Computed values

compound; symmetry; case; theory; result; expt.
Hf2TiNbO8; P2; -; DFT-PBEsol; "crystal density 6.657 g/cm3; average nearest-neighbor distance 1.993 Å; cell length a 5.556 Å; length of lattice vector b 5.557 Å; length of lattice vector c 5.758 Å; conventional unit-cell parameter β 118.6 deg"; -
LiSrHfBiO6; F-43m, no. 216; -; DFT-PBEsol; "crystal density 6.959 g/cm3; average nearest-neighbor distance 2.209 Å; cell length a 8.202 Å; ⟨dNN⟩ (Li site, 12-fold coordination) 2.900 Å"; -
PbGe2SiS5; Cm, no. 8; -; DFT-PBE; "crystal density 4.341 g/cm3; average nearest-neighbor distance 2.365 Å; cell length a 11.97 Å; length of lattice vector b 5.431 Å; length of lattice vector c 8.679 Å; conventional unit-cell parameter β 132.9 deg"; -
Cr3MoO12; Cmmm, no. 65; -; DFT (LDA); "crystal density 3.906 g/cm3; average nearest-neighbor distance 1.769 Å; cell length a 7.207 Å; length of lattice vector b 14.45 Å; length of lattice vector c 3.625 Å; ⟨dNN⟩ (Cr site, 6-fold coordination) 1.794 Å"; -
Pb2SnTiO6; P4/mmm; -; DFT-PBE; "crystal density 8.486 g/cm3; average nearest-neighbor distance 2.164 Å; cell length a 5.709 Å; length of lattice vector c 4.065 Å; ⟨dNN⟩ (Sn site, 6-fold coordination) 2.058 Å"; -
ordered Cs0.25Rb0.75H; Pm-3m, no. 221; +0.75% uniaxial strain along [110]; DFT-PBEsol; "crystal density 2.964 g/cm3; average nearest-neighbor distance 3.014 Å; minimum distance from Rb to its nearest neighbors 3.014 Å; longest Rb bond length in the first coordination shell 3.023 Å; mean transverse normal strain -0.176 %"; -
HgZnO2; R3m; -; DFT (LDA); "crystal density 9.011 g/cm3; average nearest-neighbor distance 1.986 Å; cell length a 3.278 Å; length of lattice vector c 17.70 Å; ⟨dNN⟩ (O site, 4-fold coordination) 2.098 Å"; -
Ni2CuSn; P4/mmm; P4/mmm order with 67% unlike pairs; DFT-PBE; "crystal density 9.156 g/cm3; average nearest-neighbor distance 2.595 Å; cell length a 6.301 Å; length of lattice vector c 5.475 Å"; -
roaldite (Fe4N); -; spins alternating (111) planes; DFT-PBE; "crystal density 7.406 g/cm3; average nearest-neighbor distance 2.032 Å"; Fe4N (E2_1 cubic, Pm-3m): density = 7212 kg/m³, or 7.212 g/cm³
Cd4SnS6; Cc, no. 9; -; DFT-PBEsol; "crystal density 4.768 g/cm3; average nearest-neighbor distance 2.465 Å; cell length a 12.43 Å; length of lattice vector b 7.241 Å; length of lattice vector c 12.46 Å; conventional unit-cell parameter β 109.2 deg"; -
Ge11C; P3m1; -; DFT-PBE; "crystal density 5.125 g/cm3; average nearest-neighbor distance 2.366 Å; cell length a 3.940 Å; length of lattice vector c 19.54 Å; ⟨dNN⟩ (C site, 4-fold coordination) 2.265 Å"; -
BaCaHf2O6; I4mm, no. 107; -; DFT-r2SCAN; "crystal density 7.342 g/cm3; average nearest-neighbor distance 2.163 Å; cell length a 5.835 Å; length of lattice vector c 8.374 Å"; -
ordered Ga0.5Al0.5Bi; P3m1, no. 156; -; DFT-r2SCAN; "crystal density 6.642 g/cm3; average nearest-neighbor distance 2.751 Å; cell length a 4.483 Å; length of lattice vector c 7.392 Å; ⟨dNN⟩ (Bi site, 4-fold coordination) 2.754 Å"; -
Hf3N4; I-43d, no. 220; -; DFT-PBEsol; "crystal density 9.240 g/cm3; average nearest-neighbor distance 2.044 Å; cell length a 7.520 Å; ⟨dNN⟩ (Hf site, 4-fold coordination) 2.044 Å"; Hf3N4 (cubic (c-Hf3N4), I-43d): density = 13.06 g/cm³
Sc6Al2CN; Fm-3m; -; DFT-PBE; "crystal density 3.272 g/cm3; average nearest-neighbor distance 2.411 Å; cell length a 8.921 Å; ⟨dNN⟩ (Al site, 12-fold coordination) 3.154 Å"; -
BaCdW2O8; I-4, no. 82; -; DFT-PBEsol; "crystal density 7.127 g/cm3; average nearest-neighbor distance 1.924 Å; cell length a 5.457 Å; length of lattice vector c 11.66 Å; ⟨dNN⟩ (Cd site, 8-fold coordination) 2.506 Å"; -
MgGeN2; P3m1, no. 156; -; DFT-PBE; "crystal density 4.213 g/cm3; average nearest-neighbor distance 1.892 Å; cell length a 3.243 Å; length of lattice vector c 5.406 Å; mean first-shell distance at the Ge site 1.772 Å"; MgGeN2 (Pna21): density = 4.41 g/cm³ (X-ray density, X-ray powder diffraction)
TiO2-II; Pbcn; -; DFT (LDA); "crystal density 4.455 g/cm3; average nearest-neighbor distance 1.863 Å; cell length a 4.505 Å; length of lattice vector b 5.445 Å; length of lattice vector c 4.854 Å; ⟨dNN⟩ (Ti site, 7-fold coordination) 2.110 Å"; density = 4350 kg/m³, or 4.35 g/cm³ (α-PbO2 type, orthorhombic, theoretical (X-ray) density), a = 4.531, b = 5.501, c = 4.906 Å (powder, on the paper's own axes)
SnSi2O6; C2, no. 5; -; DFT-r2SCAN; "crystal density 3.558 g/cm3; average nearest-neighbor distance 1.653 Å; cell length a 9.219 Å; length of lattice vector b 4.839 Å; length of lattice vector c 5.668 Å; conventional unit-cell parameter β 90.58 deg"; -
GeSiO3; Pm-3m; -; DFT-PBEsol; "crystal density 5.401 g/cm3; average nearest-neighbor distance 1.936 Å; cell length a 3.576 Å; ⟨dNN⟩ (Si site, 6-fold coordination) 1.788 Å"; -
RbBaI3; Pnma; -; DFT-PBEsol; "crystal density 4.451 g/cm3; average nearest-neighbor distance 3.453 Å; cell length a 9.076 Å; length of lattice vector b 5.132 Å; length of lattice vector c 19.33 Å; ⟨dNN⟩ (Ba site, 6-fold coordination) 3.459 Å"; -
Na3TaNb2O9; Amm2; -; DFT-PBEsol; "crystal density 5.201 g/cm3; average nearest-neighbor distance 2.036 Å; cell length a 11.77 Å; length of lattice vector b 5.590 Å; length of lattice vector c 5.625 Å; ⟨dNN⟩ (Na site, 12-fold coordination) 2.802 Å"; -
Cs2NaAlCl6; Fm-3m, no. 225; -1% biaxial strain in the (001) plane; DFT-PBEsol; "crystal density 3.346 g/cm3; average nearest-neighbor distance 2.620 Å; minimum distance from Cl to its nearest neighbors 2.325 Å; longest Cl bond length in the first coordination shell 2.341 Å; εzz (z normal to the (001) plane) 0.641 %"; -
HfSnSe4; P2/m, no. 10; -; PBE+D3(BJ); "crystal density 6.744 g/cm3; average nearest-neighbor distance 2.687 Å; cell length a 6.025 Å; length of lattice vector b 3.759 Å; length of lattice vector c 6.668 Å; conventional unit-cell parameter β 91.59 deg"; -